DFT results

## nickel sulphide (NiS) (P-3m1, No. 164), neutral interstitial N atom, 36-atom cell
DFT (PBE) results
maximum displacement of a host atom from its unrelaxed position: 0.738 angstrom

## chalcopyrite magnesium silicon arsenide (I-42d, No. 122)
DFT (PBEsol) results
density: 3.603 g/cm^3
⟨d_NN⟩: 2.421 angstrom
lattice constant a: 5.932 angstrom
c: 10.59 angstrom
average distance between As and its 2 nearest neighbours: 2.356 angstrom
measured: a = 5.908, c = 10.6 Å

## Y2ScInN4 (11-20) surface (R3m, No. 160), 5.0 Å film
DFT (PBEsol) results
EA: 2.96 eV

## magnesium germanium nitride (MgGeN2) (P3m1, No. 156), In incorporated on the Ge sublattice, 1 in 9
DFT (LDA) results
remark: doubtful: the moment doesn't fit the electron count, so bands are partly filled on this k-mesh
total spin moment m_s of the cell: 0.864 μ_B
max. atomic spin moment m_s: 0.225 μ_B

## pyrite-type iridium(IV) oxide, Cr incorporated on the Ir sublattice, 1 in 8
DFT (r2SCAN) results
remark: doubtful
max. atomic spin moment m_s: 2.188 μ_B

## α-CsCl (Pm-3m), (110) surface, 8.6 Å film
revTPSS results
remark: doubtful: it includes the strain energy of another functional's geometry
E_surf: 0.13 J m-2

## La2CdSnO6 (001) surface (P2_1/c, No. 14), 12.0 Å film
DFT (PBE) results
remark: doubtful: it includes the strain energy of another functional's geometry
E_surf: 0.84 J m-2

## K4ZnAsP (R3m, No. 160)
DFT (PBEsol) results
average volume per atom: 33.9 Å³/atom

## HfSeTe (P3m1, No. 156), sheet, 2 layers
PBE+D3(BJ) results
energy of cleavage: 0.48 J m-2

## SrCa2AsBr3 (P4/mmm, No. 123)
DFT (r2SCAN) results
m_e*: 0.42 m0

## W2Se3S (Cm, No. 8)
r²SCAN+D3(BJ) results
average volume per atom: 20.0 Å³/atom

## Cs4Na3LiSi2O8 (P1)
DFT (PBEsol) results
remark: doubtful: it includes the strain energy of another functional's geometry
enthalpy of mixing ΔH_mix from the P-1 end members Cs2Li2SiO4 and Cs2Na2SiO4: 3.515 meV/atom

## ZrSnS4 (Pc, No. 7)
DFT (r2SCAN) results
lattice constant a: 6.152 angstrom
lattice parameter b: 6.556 angstrom
c: 6.392 angstrom

## BaPd2As2 (P2/m, No. 10), neutral Ba vacancy, 30-atom cell
DFT (r2SCAN) results
DOS within ~0.4 eV of E_F: 0.454 states/eV per atom

## TlPb (11-20) surface (R-3m, No. 166), 8.6 Å film
AM05 results
electron work function: 3.44 eV

## In2Al3As5 (Cm, No. 8), neutral Al vacancy (site 1 of 3), 30-atom cell, from the pure elements
PBE+D3 results
remark: doubtful: it includes the strain energy of another functional's geometry
E_f: 2.69 eV